DFT results

At the r2SCAN level, Zr₆P₂N (No. 189) shows a photon-energy span of the hyperbolic band of 0.00 eV, a CIELAB chroma C*ab of 4, a L* colour parameter of 79, a CIELAB a* of -1, a CIELAB b* of 4 and a lowest principal plasma energy of 1.66 eV.
At the r2SCAN level, the (100) face of NbTaO₄ (No. 12) shows a surface energy γ of 1.24 J/m².
According to r2SCAN+rVV10, AuTh₃ (No. 63) has a formation energy of -0.32 eV atom⁻¹.
According to r2SCAN, the (001) face of ZnY₄Se₃ (No. 139) has a surface energy γ of 0.71 J/m².
According to r2SCANh, trirutile-type Ta₂MgO₆ (remark: without LO-TO splitting) has a maximum zone-center phonon frequency (no LO-TO splitting) of 906 1/cm.
At the r2SCAN, intrinsic part, bands filled at 300 K level, Bi₂Sn₂Hg (No. 139) shows a σSH (r2SCAN, spin ∥ spin current) of 179 ħ/e S/cm and a r2SCAN SHC of 229 ħ/e S/cm.
According to HSE06, Sc3AsTe3 (I4132) has a calculated Eg of 0.00 eV.
According to HSE06, CdMg₃O₄ (No. 31) has a calculated Eg^dir of 3.86 eV, a crystallographic density Dx of 4.04 g/cc and a formation energy with respect to competing phases of 76 meV atom⁻¹.
According to PBEsol, Be₄IrV (No. 216) has a shear modulus of elasticity of 165 GPa and a modulus of elasticity in tension of 392 GPa.
At the r2SCAN+rVV10 level, In₃Se₄ (No. 215) shows a reflectance difference between polarizations at 633 nm of 0 points, an imaginary part of the interband dielectric function averaged over 800–2500 nm of 0.6, a volume-normalized absorption cross-section of a small spherical particle in water, averaged over λ = 700–1350 nm of 16.0 μm² per μm³ and a volume-normalized absorption cross-section of a small spherical particle in water, averaged over λ = 400–700 nm of 2.4 μm² per μm³.
According to HSEsol, SnHfO₄ (No. 65) has a calculated Eg^dir of 4.20 eV, a crystallographic density Dx of 8.27 g/cc and a formation energy with respect to competing phases of 35 meV atom⁻¹.
At the r2SCAN level, the (101̄0) face of W₄Nb (No. 166) shows a work function of 4.12 eV.
At the Boltzmann equation in r2SCAN level, ZrBa₆S₈ (No. 225) shows an off-diagonal share of κ_lat at 300 K with the r2SCAN meta-GGA of 6.29 %, a κL,max/κL,min at 300 K (r2SCAN, BTE) of 1.00, a lattice thermal conductivity along the least conductive direction at 300 K (BTE, r2SCAN) of 2.42 W/mK, a mode-averaged phonon linewidth normalized by frequency at 300 K with the r2SCAN meta-GGA of 2.9 % and a mean κ_lat at T = 300 K obtained by solving the phonon Boltzmann equation with r2SCAN force constants of 2.42 W/mK.
At the r2SCAN level, Ca3GeO5 (P63mc) shows a magnetization M of 0.00 Bohr magnetons per atom.
According to HSE06, MgCd3S4 (Pmn21) has a calculated Eg^dir of 2.74 eV, a calculated band gap including spin-orbit coupling of 2.72 eV, a crystallographic density Dx of 4.11 g/cc and a formation energy with respect to competing phases of 4 meV atom⁻¹.
In experiments on GaLaO3 (Pnma), the band gap is 4.4 eV. At the HSE06 level, orthorhombic GaLaO₃ shows a calculated Eg of 5.48 eV.